With PET-OMat-S (machine-learned potential), we obtain for CrMoN2 (P4/mmm) a frequency of the lowest Γ-point optical mode (negative values denote imaginary frequencies) of -223.5 cm-1.
Calculations on tetragonal KLaO$_6$Sn$_2$ (P4/mmm, no. 123) (5 GPa) with r²SCAN yield a calculated direct band gap of 3.220 eV.
Calculations on cubic AuCd$_3$ (Pm$\bar{3}$m, no. 221) ((001) biaxial strain, ε = -1.6%) with MACE-MPA-0 (machine-learned potential) yield an atomic volume of 20.2 Å³/atom. Experiment gives unstrained AuCd3 (P63cm) a volume of 20.38 Å³/atom (diffraction).
With HSEsol, we obtain for cubic Yb$_2$Ti$_2$O$_7$ (ytterbium dititanate) (Fd$\bar{3}$m, no. 227) (remark: 4f levels left out) a calculated direct band gap of 4.172 eV.
Calculations on cubic ordered AlSb$_{0.75}$P$_{0.25}$ (P$\bar{4}$3m, no. 215) (P$\bar{4}$3m configuration) with GGA-PBEsol yield a lattice parameter a of 5.989 angstrom, a crystallographic density D$_x$ of 3.898 g cm⁻³ and an average distance from each atom to its closest neighbor of 2.518 angstrom.
With AIREBO (force field), we obtain for a two-dimensional (2D) nanosheet of C (carbon) (uniaxial strain of +2% in the sheet plane, transverse to the shortest primitive vector) a strain energy of 9.871 meV/atom and a uniaxial stress (tension positive) of 6.428 N/m.
Calculations on monoclinic Mo$_2$TaW$_2$ (C2/m, no. 12) ((001) biaxial strain, ε = +1.6%) with TPSS yield a density of states N(E) averaged over approximately E$_F$ ± 0.2 eV of 0.441 states/eV per atom.
Calculations on trigonal AlGaInSb$_3$ (P3m1, no. 156) with GGA-PBEsol yield a lattice parameter a of 4.435 angstrom, a lattice parameter c of 10.86 angstrom, a crystallographic density D$_x$ of 5.178 g cm⁻³ and an average distance from each atom to its closest neighbor of 2.683 angstrom.
Calculations on tetragonal Na$_2$O$_3$Zn$_2$ (P4$_3$2$_1$2, no. 96) ((100) biaxial strain, ε = +1%) with LDA yield a direction-averaged hole mass m$_h$ (harmonic mean) of 0.828 m0.
With GGA-PBE, we obtain for monoclinic NbO$_5$Ta (Pm, no. 6) ((010) biaxial strain, ε = +1%) a strain energy of 3.880 meV/atom and a half-trace of the in-plane stress tensor (compression negative) of 4.493 GPa.
Calculations on CrTiCN (Cm) with GGA-PBE yield a ΔH$_f$ of -0.76 eV atom⁻¹.
Calculations on rhombohedral InO$_3$Sc (R3c, no. 161) ((0001) biaxial strain, ε = +1%) with GGA-PBEsol yield a strain energy of 2.341 meV/atom and a half-trace of the in-plane stress tensor (compression negative) of 3.208 GPa.
With GGA-PBEsol, we obtain for L12 titanium trialuminide (remark: without LO-TO splitting) a maximum zone-center phonon frequency (no LO-TO splitting) of 353 cm-1.
With r²SCAN, we obtain for TiGeO4 (F-43m) an atomic volume of 22.7 Å³/atom.
With r²SCAN, we obtain for a sheet of MoO3 (+1% biaxial strain in its plane) (remark: doubtful) an average distance from each atom to its closest neighbor of 1.760 angstrom.
With GGA-PBEsol, we obtain for CuTaS3 (Pnma) (+2.4% biaxial strain in the (001) plane, other dimensions held) a direction-averaged hole mass m$_h$ (harmonic mean) of 1.128 m0, a strain energy of 8.752 meV/atom and a half-trace of the in-plane stress tensor (compression negative) of 3.016 GPa.
With rVV10, we obtain for orthorhombic Al$_2$AsB$_2$N$_3$ (Pmm2, no. 25) (4 GPa) an average electron effective mass of 0.25 m0.
Calculations on CrMn3Ge4 (R3) with GGA-PBEsol (remark: doubtful: it includes the strain energy of another functional's geometry) yield a ΔH$_f$ of -0.13 eV atom⁻¹.
Calculations on orthorhombic Ba$_5$In$_4$S$_7$Te$_4$ (Imm2, no. 44) ((001) biaxial strain, ε = +1%) with MACE-MPA-0+D3(BJ) (machine-learned potential) yield a strain energy of 1.277 meV/atom and a half-trace of the in-plane stress tensor (compression negative) of 0.638 GPa.
With WC, we obtain for cubic CdP$_4$Pb$_3$Ta (P$\bar{4}$3m, no. 215) (8 GPa) a density of states N(E) averaged over approximately E$_F$ ± 0.2 eV of 0.535 states/eV per atom.
Calculations on cubic germanium monotelluride (Fm$\bar{3}$m, no. 225) with HSE06@PBE yield a calculated energy gap of 0.35 eV. In the lab, GeTe (R3m) shows an optical gap of 0.8 eV (crystalline, approximate absorption edge, probably Burstein-shifted above the true gap).
Calculations on orthorhombic ordered Ga$_{0.75}$Al$_{0.25}$P (Pmm2, no. 25) with r²SCAN yield a calculated energy gap of 1.89 eV.
Calculations on monoclinic ordered Ge$_{2.5}$Si$_{0.5}$N$_4$ (Pm, no. 6) (10 GPa) with GGA-PBE yield a lattice parameter a of 7.929 angstrom, a lattice parameter b of 3.046 angstrom, a lattice parameter c of 7.950 angstrom, a crystallographic density D$_x$ of 5.028 g cm⁻³, an average distance from each atom to its closest neighbor of 1.801 angstrom and a min. Ge–1NN distance of 1.819 angstrom.
Calculations on α-GaHO$_2$ (Pnma, no. 62) (+1.5% strain along [010], no Poisson relaxation) with GGA-PBEsol yield a direction-averaged hole mass m$_h$ (harmonic mean) of 2.682 m0, a strain energy of 1.515 meV/atom and a uniaxial stress (+ tensile, − compressive) of 4.530 GPa.